Simulation summary

According to GW (G0W0@r2SCAN), α-PtO2 (P6_3mc) (+2% (0001) biaxial strain, out-of-plane dimension fixed) has a calculated electronic band gap of 2.53 eV. Measurements on PtO2 (P-3m1) find a band gap of 1.8 eV (nanostructure, quoted from Jin et al.).
According to optB88-vdW, titanium platinum selenide (TiPtSe4) (P-3m1) (remark: without LO-TO splitting) has a highest Γ-point phonon frequency of 281 cm^-1.